Computed values

As measured, FePt (P4/mmm) has a formation enthalpy of -45.9 kJ/mol (give or take 0.02). L10 FePt (P4/mmm) was studied in r²SCAN, where its formation enthalpy equals -0.34 eV atom⁻¹.
Within an estimate of Ce³⁺'s light (PBEsol ΔSCF and a learned potential's force constants, scaled to measurement), Ca6N2Te3 (R-3c, #167) is found to have a predicted energy of the 5d–4f luminescence of Ce³⁺ of 1.48 eV.
Measurements on As5Fe4O13 (P-1) find a density of 4.3 g/cm³ (schneiderhöhnite, measured specific gravity). Within r2SCAN+U, As5Fe4O13 (P-1, #2) is found to have a mass density of 4.44 g cm⁻³ and a decomposition energy (negative if stable) of -10 meV per atom.
Within the study of doping limits (r2SCAN, against HSE06's band edges), B4BiO12Sc3 (R32, #155) is found to have an E_F − E_V at the p-type doping limit of 1.00 eV.
CuLa2S4 (P2_1/c, #14) was studied in r²SCAN, where its mass density equals 5.03 g cm⁻³, its decomposition energy (negative if stable) equals 1 meV per atom and its cohesive energy E_c equals 5.25 eV atom⁻¹.
LiSn3 (I4/mmm, #139) was studied in r2SCAN+rVV10, where its cell volume per atom equals 24.2 Å3/atom.
Within HSE06, Li18O36ReTa17 (Cm, #8) is found to have a calculated band gap of 2.05 eV.
Ge3Te4 (R-3m, #166) was studied in r2SCAN+D4, where its mass density equals 6.30 g cm⁻³, its decomposition energy (negative if stable) equals 35 meV per atom and its density of states at the Fermi energy equals 0.62 per eV per atom.
ordered CdSe0.8S0.2 (P3m1, #156) was studied in r2SCAN+rVV10, where its shear modulus μ equals 14 GPa and its elastic modulus (E) equals 39 GPa.
K6O7Ti2 (P2_1/c, #14) was studied in r²SCAN, where its mass density equals 2.57 g cm⁻³, its decomposition energy (negative if stable) equals 3 meV per atom and its cohesive energy E_c equals 4.71 eV atom⁻¹.
Cu8Ga7SbO16 (P1) was studied in DD-r2SCANH with spin-orbit coupling, where its calculated band gap equals 2.01 eV.
Within r2SCAN+rVV10, the neutral V_Cu defect in BeCu2GeTe4 (I-4, #82) is found to have a M_tot(with vacancy) − M_tot(pristine) of 0.00 μB.